Crystal & Space group & Case & Theory & Remark & Result & measured \\
\hline
post-perovskite MgGeO3 & Cmcm & -1% biaxial strain in the (001) plane & TASK & - & hole mass (harmonic mean over directions) 1.679 m_e & - \\
CF₅NS₂ & P1̄ & +2% isotropic strain within the (100) plane & r2SCAN+D3(BJ) & doubtful & hole mass (harmonic mean over directions) 5.717 m_e & - \\
Ir₂CoAl₃ & P4/mmm & - & LAK & - & density of states within about 0.2 eV of the Fermi level 0.176 states/eV per atom; spin polarisation near the Fermi level 31.77 %; largest spin moment on one atom 0.855 μB & - \\
ScGa₂YN₄ & Pmm2 & - & WC & - & formation energy -0.94 eV/atom & - \\
Mo₂WCo₅Ni₄ & Pmm2 & - & r²SCAN & - & lattice constant a 3.537 Å; lattice constant b 3.645 Å; lattice constant c 10.63 Å; density 10.96 g/cm³; mean distance to the nearest neighbour 2.488 Å; shortest distance from Ni to its first shell of neighbours 2.488 Å & - \\
PtCuNi & P3m1 & - & r²SCAN & - & calculated band gap 0.00 eV & - \\
MnFePdNi & P2/m & - & SevenNet-0 (machine-learned potential) & not the ground state & volume 13.0 Å³/atom & - \\
NpPd₂Si₂ & I4/mmm & - & rMS-RPBEl & - & magnetic moment 0.00 μB/atom & - \\
Nb2Ni2GeSi & Pmc21 & - & LAK & doubtful: it includes the strain energy of another functional's geometry & formation energy -0.56 eV/atom & - \\
BaSrHf₂O₆ & R3m & - & LDA & - & calculated smallest direct gap 3.544 eV & - \\
Ir3CuAl4 & P4/mmm & - & r2SCAN+SOC & - & density of states within about 0.4 eV of the Fermi level 0.198 states/eV per atom & - \\
Ga₄Al₃P₄As₃ & Imm2 & - & PET-OMat-S (machine-learned potential) & - & lowest optical phonon at the zone centre (negative if imaginary) 52.49 cm⁻¹ & - \\
C₅H₈Te₃ & C2/c & - & HSE06+D3 & - & calculated band gap 1.62 eV & - \\
Zn3S2Se & P63mc & at 2 GPa & PBEsol & - & onset of strong absorption (10 per μm) 3.400 eV; reflectance at 589 nm 22.98 %; refractive index at 589 nm 2.835; extinction coefficient at 589 nm 0.128; refractive index at 193 nm 2.476; extinction coefficient at 193 nm 2.101 & - \\
NaAlSe₂ & I4̄2d & - & r2SCAN+D3(BJ) & - & calculated band gap 3.37 eV & - \\
InAu₂Sb & P4/mmm & - & HSE06 & - & density of states within about 0.2 eV of the Fermi level 0.318 states/eV per atom; mean Fermi velocity 12.37 10⁵ m/s & - \\
AgMnSe₂ & R3m & - & HSE06 & - & calculated band gap 0.00 eV & - \\
AgAl₄ & R3̄m & - & PBEsol & - & volume 16.2 Å³/atom & - \\
NbNi₃Ge₂ & P6₃/mmc & - & r²SCAN & - & density 8.931 g/cm³; mean distance to the nearest neighbour 2.434 Å; lattice constant a 4.013 Å; lattice constant c 11.05 Å; mean distance from the Nb site to its 14 nearest neighbours 2.759 Å & - \\
TaOsAgO₆ & P312 & - & HSE06 & - & calculated band gap 0.00 eV & - \\
C₈H₈OS₂ & P1̄ & under biaxial strain of +1.5% in the (001) plane, other dimensions fixed & GW (G₀W₀@r2SCAN) & - & calculated band gap 4.03 eV & - \\
inverse perovskite Sc₃InN & - & -1.2% isotropic strain within the (111) plane & r²SCAN & - & density of states within about 0.2 eV of the Fermi level 0.468 states/eV per atom; energy relative to the unstrained cell 4.554 meV/atom; mean in-plane stress, positive in tension -3.312 GPa & - \\
dinickel silicide (Ni₂Si) & Pnma & uniaxial strain ∥ [010]: +2% & r2SCAN+rVV10 & - & volume 10.6 Å³/atom & unstrained Ni2Si (Pnma): volume = 10.92 Å³/atom (diffraction) \\
Ba₂CaTaS₆ & C2/m & - & SevenNet-0 (machine-learned potential) & without LO-TO splitting & highest zone-center phonon 399 cm-1 & - \\
MgZnInAl₂ & I4mm & - & LDA & - & density of states within about 0.2 eV of the Fermi level 0.256 states/eV per atom & - \\
AsF₄ & P1 & - & r2SCAN+D3(BJ) & - & volume 13.6 Å³/atom & - \\
CoPtNiSi₃ & Pmm2 & - & PBEsol & - & lowest optical phonon at the zone centre (negative if imaginary) 91.85 cm⁻¹ & - \\
36H-carborundum & - & uniaxial strain ∥ [0001]: +3% & PBEsol & - & volume 10.6 Å³/atom & unstrained SiC (P3m1): volume = 10.33 Å³/atom (diffraction) \\
CuSnSb & F-43m & - & LDA & - & longitudinal speed of sound in a polycrystal 3.612 km/s; transverse speed of sound in a polycrystal 1.413 km/s; elastic Debye temperature 170.8 K & - \\
SrSn₂Se₃ & Immm & - & LDA & - & volume 26.9 Å³/atom & - \\
NaLaIn₂Cl₆ & R3 & - & MACE-MPA-0 (machine-learned potential) & - & bulk modulus 14 GPa & - \\
Pd5Al3 & Cmmm & - & PET-MAD-S 1.6 (machine-learned potential) & - & bulk modulus 148 GPa & - \\